Within PBEsol, ScCuOS (space group P4/nmm, tetragonal) is found to have a lowest zone-center optical phonon frequency (negative if imaginary) of 42.50 1/cm.

A neutral Ti vacancy in PbAl2TiO6 (space group C2/c) (40-atom cell, from the pure elements) was studied in r2SCAN+rVV10, where its ΔEf equals 12.40 eV.

Within HSE06, cubic barium stannate is found to have a bulk elastic modulus of 157 GPa. Experimentally, it has a bulk modulus of 145.87 GPa (ceramic, 298 K, 95% dense, derived from measured E and G).

Within r²SCAN, In2Ga2PAs3 (space group P-4m2) is found to have a computed maximum bandgap in the neighbourhood of the Fermi energy of 0.575 eV and a computed gap between the highest occupied and lowest unoccupied levels of 0.575 eV.

Within SevenNet-l3i5 (machine-learned potential), ScGaSi2O7 (space group C2, monoclinic) is found to have a θD from elastic constants of 627.8 K.

Within r²SCAN, the strontium ruthenium osmium oxide SrRuOsO6 (space group P312, trigonal) (remark: doubtful: it includes the strain energy of another functional's geometry) is found to have a formation energy from the elements of -1.62 eV/atom.

Within MACE-MPA-0 (machine-learned potential), I substituting for S (site 2 of 3) in Pb8S7Se (space group Cmmm) (1 in 14) is found to have a substitution energy of 0.36 eV.

Within PET-OMAD-S (machine-learned potential), a neutral vacant carbon site (next to 4 Nb and 2 Ti) in titanium niobium tantalum carbide TiNb4TaC6 (space group P1, triclinic) (36-atom cell, from the pure elements) is found to have a ΔEf of 0.16 eV.

Within HISS, the Pb3SnSe3Te(110) surface (space group P4mm, tetragonal) (6.3 Å film) (remark: doubtful: it includes the strain energy of another functional's geometry) is found to have a surface energy γ of 0.11 J m-2.

The (101) surface of Nb5Cr4Al (space group P4/mmm) (12.2 Å film) was studied in HISS, where its computed bandgap equals 0.00 eV.

The (001) facet of rubidium strontium chloride RbSrCl3 (space group Pnma, orthorhombic) (7.6 Å film) was studied in HISS, where its E_vac − E_VBM equals 8.11 eV.

Within MEAM (force field), intermetallic FeCo5Ni12 (space group Cmmm, orthorhombic) is found to have a lowest zone-center optical phonon frequency (negative if imaginary) of 114.0 1/cm.

The (100) surface of Pd7SnGe2 (space group I4/mmm) (8.0 Å film) was studied in r2SCAN+SOC, where its work function equals 4.56 eV.

Within PBEsol, the intermetallic FeCo3Ga2(110) surface (space group P4/mmm, tetragonal) (6.0 Å film) is found to have a N(E) within ~0.2 eV of EF of 0.878 states/eV per atom, a spin polarization near the Fermi level of -35.51 % and a largest local magnetic moment (spin contribution) of 2.849 Bohr magnetons.

Rhenium on a lattice site in iridium (Ir) (space group I4/mmm, tetragonal) (1 in 36) was studied in HSE06, where its N(E) within ~0.4 eV of EF equals 0.691 states/eV per atom.

Within HSE06, Co substituting for Ti in TiO2-II (space group Pbcn) (6.25% Co) (remark: doubtful) is found to have a computed maximum bandgap in the neighbourhood of the Fermi energy of 1.931 eV. When TiO2 (Pbcn) is measured, the optical gap is 3.18 eV (nanostructure, roughly, taken as an indirect gap, at an unstated temperature, by EELS and diffuse reflectance, on a nanocrystalline powder).

Within PBEsol+D3(BJ), intermetallic MgLi3 (space group Pm-3m, cubic) is found to have a N(E) within ~0.4 eV of EF of 0.431 states/eV per atom.

the intermetallic RuRh3(111) surface (space group Pm-3m, cubic) (8.7 Å film) was studied in mBEEF (remark: doubtful: it includes the strain energy of another functional's geometry), where its surface energy γ equals 2.16 J m-2.

Within r2SCAN+SOC, TbPo (space group Fm-3m) is found to have a N(E) within ~0.2 eV of EF of 1.946 states/eV per atom, a largest local magnetic moment (spin contribution) of 5.549 Bohr magnetons and a max. abs. orbital moment on a single atom of 0.818 Bohr magnetons.

Within HSE06, a neutral vacant titanium site in magnesium orthotitanate (Mg2TiO4) (space group Pbam, orthorhombic) (28-atom cell, from the pure elements) (remark: doubtful: it includes the strain energy of another functional's geometry) is found to have a ΔEf of 16.00 eV.

Within PBEsol, the potassium mercury thallium telluride KHgTlTe (space group F-43m, cubic) is found to have an electron effective mass m* of 0.29 m_e.

Within HSE06, a gallium dopant on a tin site (next to 3 Se and 3 Te) in Pb5Sn2Se2Te5 (space group Cm, monoclinic) (1 in 6) (remark: doubtful: it includes the strain energy of another functional's geometry) is found to have a substitution energy of 0.62 eV.

A neutral In interstitial in SrAg4In8 (space group C2/m) (26-atom cell, from the pure elements) was studied in PBEsol, where its ΔEf equals 2.01 eV.

Within r2SCAN+SOC, intermetallic WPt6Ag (space group P4/mmm, tetragonal) is found to have a N(E) within ~0.4 eV of EF of 0.654 states/eV per atom.

the intermetallic AuCu2Sn4(10-11) surface (space group R-3m, rhombohedral) (11.2 Å film) was studied in PBEsol, where its surface energy γ equals 0.71 J m-2.

The (11-20) facet of potassium iridium sulfide KIrS2 (space group P-3m1, trigonal) (3.7 Å film) was studied in HSE06, where its conduction band minimum below the vacuum level equals 2.65 eV.

Within vdW-DF2, the (001) facet of rhodium zinc boride Rh6Zn5B (space group Immm, orthorhombic) (12.2 Å film) is found to have a work function of 4.96 eV.

A neutral vacant gallium site (site 2 of 2) in indium gallium phosphide In2Ga3P5 (space group I-4m2, tetragonal) (30-atom cell) was studied in r²SCAN, where its M_tot per cell equals 2.925 Bohr magnetons and its largest local magnetic moment (spin contribution) equals 0.343 Bohr magnetons.

Within HSE06, the (110) facet of tin mercury selenide SnHg3Se4 (space group Pmn2_1, orthorhombic) (11.4 Å film) is found to have an E_vac − E_VBM of 5.03 eV.

Within PBEsol, the intermetallic TaZn8(110) surface (space group I4/mmm, tetragonal) (11.6 Å film) is found to have a work function of 4.32 eV.

Within HSE06, the (010) surface of Pt3In2Sb (space group Cmcm) (7.1 Å film) is found to have a N(E) within ~0.2 eV of EF of 0.253 states/eV per atom.

lead titanate (PbTiO3) (space group P2_1/m, monoclinic) was studied in rVV10, where its formation energy from the elements equals -2.42 eV/atom. Experimentally, PbTiO3 (P4mm) has a formation enthalpy of -2.468 eV/atom (single crystal, 298 K, Knudsen effusion mass spectrometry with DSC heat capacities).